Computed values

Nb₅MoSn₂ (#115), (001) biaxial strain, ε = -3% by SOGGA11 -> volume per atom 17.7 Å³/atom
SnTiF₆ (#225) by rSCAN -> volume per atom 19.2 Å³/atom
CaIn₂GeO₆ (#148), R-3 atomic arrangement with 20% mixed pairs by MACE-MPA-0 (machine-learned potential) -> volume per atom 12.1 Å³/atom
BaSn₂O₃ (#15), under an applied pressure of 1 GPa by GGA-PBEsol -> volume per atom 19.8 Å³/atom
Fe₂Mn₃Pt₂Ni (#25) by GGA-PBEsol -> volume per atom 12.3 Å³/atom
W₂NbSe₄Te₂ (#156) by rVV10 -> volume per atom 24.1 Å³/atom
SrRu₂O₆ (#162), (11-20) biaxial strain, ε = +1.5% by GGA-PBEsol -> volume per atom 13.7 Å³/atom
BaCo3O4 (Cmmm) by PET-OMat-S (machine-learned potential) -> volume per atom 15.7 Å³/atom
CdSn4Se5 (I4/m), -1.5% biaxial strain in the (001) plane by PET-OMAD-S (machine-learned potential) -> volume per atom 24.9 Å³/atom
HfTi4C5 (R-3m), -1.5% uniaxial strain along [11-20] by r²SCAN -> volume per atom 10.5 Å³/atom
BeSiSb₂ (#43) by TM -> volume per atom 24.0 Å³/atom
Pt4PdCo7 (P-1) by EAM (force field) -> volume per atom 12.6 Å³/atom
Pb2TeSe (P4/mmm) by GGA-PBEsol -> volume per atom 27.8 Å³/atom
Pt₆Cu₈SnPb (#2) by PET-OMat-S (machine-learned potential) -> volume per atom 14.7 Å³/atom
USi3 (Pm-3m) by MACE-MPA-0 (machine-learned potential) -> volume per atom 16.3 Å³/atom; vs measured: volume = 16.36 Å³/atom (diffraction)
PdCoSn (#129) by SOGGA -> volume per atom 15.5 Å³/atom
ScP (#187), -1.5% [11-20] uniaxial strain by CHGNet 0.3.0 (machine-learned potential) -> volume per atom 19.8 Å³/atom; vs measured: unstrained ScP (Fm-3m): volume = 18.74 Å³/atom (diffraction)
Ti₂Ni₆B (#225) by PET-OMat-S (machine-learned potential) -> volume per atom 11.3 Å³/atom
cubic Laves phase YCo2 (Fd-3m), +0.8% biaxial strain in the (111) plane by GGA-PBEsol -> volume per atom 14.7 Å³/atom; vs measured: unstrained YCo2 (Fd-3m): volume = 15.65 Å³/atom (diffraction)
TiAgCo₂ (#123) by r²SCAN (remark: doubtful) -> volume per atom 13.2 Å³/atom
Ba₂CoAl (#160) by r²SCAN -> volume per atom 36.2 Å³/atom
Zr₈C₄O (#115), (001) biaxial strain, ε = +1.5% by SevenNet-0 (machine-learned potential) -> volume per atom 16.3 Å³/atom
TiNb₅NiPt (#25), (100) biaxial strain, ε = +0.75% by MACE-MPA-0 (machine-learned potential) -> volume per atom 16.9 Å³/atom
Y2FeO4 (I4/mmm), at 4 GPa by MACE-MPA-0 (machine-learned potential) -> volume per atom 12.4 Å³/atom